HSE06@PBE run on Y2Ga2AlInN6 (space group P1) finished: calculated band gap = 3.2 eV
AM05 run on Zr3Se (space group P6322) finished: calculated band gap = 0.0 eV
HSE run on cubic GaBaLi₃Te₄ (space group P4̄3m), in the Li₃SrGaTe₄ lattice finished: calculated band gap = 2.4 eV
PBE+D3(BJ) run on monoclinic Sn₂HfS₆ (space group C2/m), at 6 GPa (remark: doubtful: the gap is so narrow that the bands may be crossed or inverted) finished: calculated band gap = 0.0 eV
B3LYP run on hexagonal perovskite rubidium nickel chloride, under biaxial strain of -0.75% in the (0001) plane finished: calculated band gap = 4.0 eV
DFT-LDA run on rhombohedral AuNi₃ (space group R3̄m), strained +0.75% in shear between [11̄00] and [112̄0] finished: calculated band gap = 0.0 eV
GGA-PBE run on cubic Li₇NaO₄ (space group P4̄3m), strained +4.5% in shear between [110] and [001] finished: calculated band gap = 4.4 eV
optB88-vdW run on AlGa3B4N4P4 (space group P-6m2) finished: calculated band gap = 0.3 eV
DFT-LDA run on BaPbZr2O6 (space group Cmmm) finished: calculated band gap = 3.1 eV
GFN1-xTB (tight binding) run on ZrSe₂ (zirconium diselenide), free-standing 2D crystal, uniaxial ε = -2.4% along the shortest lattice translation finished: calculated band gap = 0.6 eV
HSE run on orthorhombic HfTiO₄ (space group Cmmm), under biaxial strain of -1.6% in the (001) plane finished: calculated band gap = 3.8 eV; vs experiment: HfTiO4 (orthorhombic, Pbcn): optical gap 3.42 eV (nanostructure, nanocrystalline sputtered film, allowed indirect transition, optical transmission)
r²SCAN run on defect chalcopyrite cadmium gallium telluride finished: calculated band gap = 1.6 eV
PBE0@PBE run on monoclinic Al₂InN₃ (space group Cm), (010) biaxial strain, ε∥ = +3%, ε⊥ = 0 finished: calculated band gap = 3.0 eV
GGA-PBE run on WO3 (space group Cmcm), +2.4% uniaxial strain along [001] finished: calculated band gap = 1.0 eV; vs experiment: unstrained WO3 (phase not stated): band gap 2.8 eV (indirect, approximate)
HSE03 run on IrCoSi2 (space group P21), -0.5% biaxial strain in the (001) plane finished: calculated band gap = 0.0 eV
GGA-PBEsol run on B2 indium monotelluride finished: calculated band gap = 0.0 eV; vs experiment: InTe (I4/mcm): band gap 0.22 eV (polycrystal, optical absorption)
WC run on tetragonal Al₂Mo (space group I4/mmm) finished: calculated band gap = 0.0 eV; vs experiment: Al2Mo (phase not stated): band gap 0 eV (metallic, no gap)
HSE run on NiH₂O₂, free-standing 2D crystal finished: calculated band gap = 3.0 eV
GGA-PBE run on orthorhombic FeAuOS (space group Cmme) finished: calculated band gap = 0.0 eV
GGA-PBEsol run on InAlO3 (space group R32) finished: calculated band gap = 2.2 eV
PBEsol0 run on monoclinic Sn₂Ge₂SSe₃ (space group Pm), at 2 GPa finished: calculated band gap = 1.4 eV
GGA-PBEsol run on tetragonal Ta₃HfSe₈ (space group I4̄2m) finished: calculated band gap = 0.0 eV
PBE+D3 run on AgAl5Se8 (space group F-43m), -1.5% biaxial strain in the (001) plane finished: calculated band gap = 0.4 eV
HSE run on monoclinic InBN₂ (space group C2/m) finished: calculated band gap = 1.0 eV